Simulation summary

| formula | symmetry | system | theory | remark | result | observed |
|---|---|---|---|---|---|---|
| Sn3ZrSe8 | #10 | Bi incorporated on the Se sublattice (BiSe) (site 1 of 3), 1 in every 16 substituted | DFT (LDA) | doubtful: it includes the strain energy of another functional's geometry | energy of substitution 0.8 eV | - |
| KGeF2I | #11 | - | DFT-PBEsol | - | volume per atom 27 Å³/atom | - |
| Y8CSe3S4 | #166 | La incorporated on the Y sublattice (LaY) (next to 3 S and 3 Se), 1 in every 16 substituted | HSEsol | - | electronic density of states near the Fermi level (within about 0.4 eV) 0.290 states/eV per atom | - |
| Co6USc3Ge2 | #156 | - | DFT-PBEsol | - | calculated band-gap energy 0.0 eV | - |
| Mn2CaAs2 | #164 | Te incorporated on the As sublattice (TeAs), 1 in every 12 substituted | PBEsol+DMFT | - | max. long-lived d moment (PM state) 4.653 μB; maximum short-time (τ = 0) d-shell moment 4.691 μB | - |
| AlGa2Zr | #119 | (100) face, 3.9 Å slab | DFT-r2SCAN | - | WF 4.2 eV | - |
| PbFeCa2O6 | #14 | Li incorporated on the Ca sublattice (LiCa), 1 in every 8 substituted | DFT-HSE06 | not the ground state | cell length a 5.425 Å; unit-cell edge length b 5.649 Å; lattice parameter c 9.464 Å; change in average atomic volume -2.429 % | - |
| TiZr2N | #194 | (10-10) face, 11.0 Å slab | DFT-PBEsol | - | WF 3.5 eV | - |
| ScSbSe2Te | #8 | 2D sheet, 2 layers thick | r2SCAN+rVV10 | - | cleavage energy 0.3 J/m² | - |
| In3Y2La | #123 | (110) face, 8.0 Å slab | DFT-PBEsol | doubtful: the cells may differ in a second way, such as a distortion that only some of them made, so their differences needn't come from the stated change | electronic density of states near the Fermi level (within about 0.2 eV) 1.289 states/eV per atom | - |
| aluminium arsenate (AlAsO4) | #65 | N incorporated on the O sublattice (NO) (next to 2 Al and 1 As), 1 in every 32 substituted | DFT-HSE06 | - | calculated largest eigenvalue gap in the neighborhood of the Fermi level 3.216 eV; calculated occupied-unoccupied gap 3.216 eV; total spin moment ms of the cell 1 μB; max. atomic spin moment ms 0.678 μB | - |
| Zn2SrP2 | #164 | In incorporated on the Zn sublattice (InZn), 1 in every 12 substituted | DFT-PBEsol | doubtful | calculated largest eigenvalue gap in the neighborhood of the Fermi level 0.493 eV | undoped Zn2SrP2 (P-3m1): band gap = 1.7 eV (powder, diffuse reflectance) |
| TlSbTeO6 | P312 | (11-20) surface, 5.3 Å film | HISS | - | conduction band minimum below the vacuum level 3.7 eV | - |
| UNa2S3 | #12 | (010) face, 11.9 Å slab | DFT-r2SCAN | - | conduction band minimum below the vacuum level 3.9 eV | - |
| Ti3CrC4 | R-3m | - | DFT-PBEsol | - | electronic density of states near the Fermi level (within about 0.4 eV) 0.423 states/eV per atom; spin polarisation in the vicinity of the Fermi level 6.00 %; max. atomic spin moment ms 0.162 μB | - |
| AlY3 | #221 | (111) face, 5.4 Å slab | r2SCAN+rVV10 | doubtful | electronic density of states near the Fermi level (within about 0.2 eV) 1.464 states/eV per atom | - |
| CaSrBa2Se4 | #10 | - | PET-MAD-S 1.6 (machine-learned potential) | - | K0 44 GPa | - |
| Al3Au2AgSc3 | #159 | - | DFT-r2SCAN | doubtful | energy of mixing ΔE_mix (reference states: ScAuAl and ScAgAl, both in space group P-62c) 6.828 meV atom⁻¹ | - |
| InTi3 | #221 | - | HSE12s | - | electronic density of states near the Fermi level (within about 0.4 eV) 0.908 states/eV per atom | - |
| TlVF2 | #166 | - | DFT-HSE06 | doubtful: it includes the strain energy of another functional's geometry | ΔHf -2.3 eV atom⁻¹ | - |
| CoSc5 | #12 | (100) face, 15.2 Å slab | DFT-HSE06 | - | WF 3.2 eV | - |
| ZnAu2Ni | #123 | neutral Au on the Zn site (AuZn), relative to the pure elements, supercell of 32 atoms | DFT-r2SCAN | - | defect formation energy 1.1 eV | - |
| In3Ga2AsNSb3 | P1 | - | DFT-r2SCAN | - | mean shortest distance from As to any other atom 2.449 Å | - |
| Al4BaO7 | #15 | Si incorporated on the Al sublattice (SiAl) (site 2 of 2), 1 in every 8 substituted | DFT-PBEsol | - | energy of substitution 2.7 eV | - |